{"formula": "2H-gold", "xc": "EAM (force field)", "G_H [GPa]": 28.43, "Hill Young's modulus E_H [GPa]": 80.69, "second-order elastic constant C11 [GPa]": 211.8, "second-order elastic constant C12 [GPa]": 155.7, "second-order elastic constant C13 [GPa]": 132.5, "second-order elastic constant C33 [GPa]": 228.4, "experiment": "Au (Fm-3m): shear modulus 29.27 GPa (single crystal, 0 K, Hill average of measured single-crystal constants), Young's modulus 80 GPa"}
{"formula": "MnFeCo4Ni2", "sg": "P3m1", "case": "-2% biaxial strain in the (0001) plane", "xc": "LDA", "magnetic moment per atom [μB per atom]": 0.94}